Computed values

Task: estimate the r2SCAN result for SnPb2O6 (C2/m).
Answer: mass density 8.27 g/cm3, energy above the lowest-energy combination of other phases 56 meV atom⁻¹ and cohesive energy per atom 4.05 eV atom⁻¹

Task: estimate the G0W0 from r²SCAN result for S10As8O12 (Cm).
Answer: calculated difference between the direct and fundamental G0W0 band gaps without excitonic effects 0.00 eV

Task: estimate the r²SCAN, an upper bound result for orthorhombic perovskite potassium niobium oxide.
Answer: stabilisation energy of the polar phase relative to the non-polar reference 9.2 meV atom⁻¹ and polarisation reversal barrier 9.2 meV atom⁻¹

Q: What does r2SCAN give for the (1-10) surface of SnTiF6 (P1)?
A: The surface energy per unit area is 0.1 J m-2.

Task: estimate the r2SCAN result for parsonsite (Pb2UO10P2).
Answer: aa component of the lattice thermal conductivity tensor at room temperature (BTE with r2SCAN force constants) 1.26 W/(m K), κ_lat,b (300 K, BTE, r2SCAN) 0.95 W/(m K), κL along c at room temperature (r2SCAN-BTE) 0.96 W/(m K), thermal-conductivity-weighted median phonon mean free path at room temperature from r2SCAN BTE calculations 16.0 nm, r2SCAN-BTE orientationally averaged lattice thermal conductivity at room temperature in the isotopically pure limit 1.05 W/(m K) and τ_4ph⁻¹/τ_tot⁻¹ for heat-carrying modes (r2SCAN-BTE, T = 300 K) 16.9 %

Q: What does r2SCAN give for GaGe8As (R3m)?
A: The ΔHf is -0.1 eV atom⁻¹.

Task: estimate the r2SCAN result for MgBaLiNaP2 (Pmc21).
Answer: mass density 3.08 g/cm3, energy above the lowest-energy combination of other phases 19 meV atom⁻¹ and cohesive energy per atom 3.13 eV atom⁻¹

Task: estimate the r2SCAN result for the (100) surface of Sc4Ge2O4Te (C2/c).
Answer: surface energy per unit area 0.6 J m-2

Task: estimate the HSE06 result for RaIn4Te7 (Pc).
Answer: calculated Eg 1.8 eV

Q: What does r2SCAN give for V2IrO6 (P42/mnm)?
A: The shear modulus is 99 GPa and the tensile modulus is 264 GPa.

Q: What does r2SCAN give for sodium zinc antimonide (NaZnSb) (P4/nmm)?
A: The volume is 24 Å³ per atom.
Experiment gives NaZnSb (P4/nmm) a volume of 24.61 Å³/atom (diffraction).

Task: estimate the HSE06, with r²SCAN's spin-orbit correction result for Sb8Se3S9 (P-1).
Answer: calculated band gap energy Eg of the photodiode material 1.63 eV

Task: estimate the HSE06 result for CdAg2SiTe4 (I-4).
Answer: calculated Eg 1.4 eV

Task: estimate the r²SCAN+rVV10 result for LaKP2S6 (P21/c).
Answer: shear modulus 14 GPa and tensile modulus 37 GPa

Task: estimate the r2SCAN result for Ti2Nb3Co4CuSi5 (I-4m2).
Answer: mass density 6.19 g/cm3, energy above the lowest-energy combination of other phases 79 meV atom⁻¹ and cohesive energy per atom 5.59 eV atom⁻¹

Q: What does r2SCAN give for CuIr4 (R-3m)?
A: The TDDFT reflectance at 58.4 nm is 26.2 %, the TDDFT reflectance at 30.4 nm is 2.56 %, the absorption length at 58.4 nm (TDDFT) is 4.0 nm and the absorption length at 30.4 nm (TDDFT) is 13.0 nm.